1. tetragonal Sc₂Co (space group I4/mcm): DFT (PBEsol) formation energy per atom -0.26 eV per atom [observed: formation enthalpy = -80.2 kJ/mol, or -0.277 eV per atom (give or take 0.02, by direct synthesis calorimetry)]
2. monoclinic WCl₄ (space group C2/m): vdW-DF-cx formation energy per atom -1.01 eV per atom [observed: formation enthalpy = -443 kJ/mol (298 K)]
3. wolframite-type MgMoO₄: r2SCAN+D4 formation energy per atom -2.53 eV per atom [observed: MgMoO4 (monoclinic, C2/m): formation enthalpy = -1400.4 kJ/mol, or -2.419 eV/atom (298 K)]
4. polydymite (Ni₃S₄): BLYP formation energy per atom -0.35 eV per atom [observed: formation enthalpy = -301.2 kJ/mol (298 K)]
5. tetragonal Pb₄Ga₄GeS₁₂ (space group P4̄2₁c): vdW-DF-cx formation energy per atom -0.63 eV per atom
6. Bi2WO6 (space group Pca21): HSE06 hybrid DFT formation energy per atom -1.65 eV per atom [observed: formation enthalpy = -1441 kJ/mol (oxide-melt solution calorimetry)]
7. B1 YN: r2SCAN meta-GGA formation energy per atom -1.95 eV per atom [observed: formation enthalpy = -71.5 kcal/mol (fcc, 298 K)]
8. tetragonal Na₃PS₄ (space group P4̄2₁c): DFT-LDA formation energy per atom -0.93 eV per atom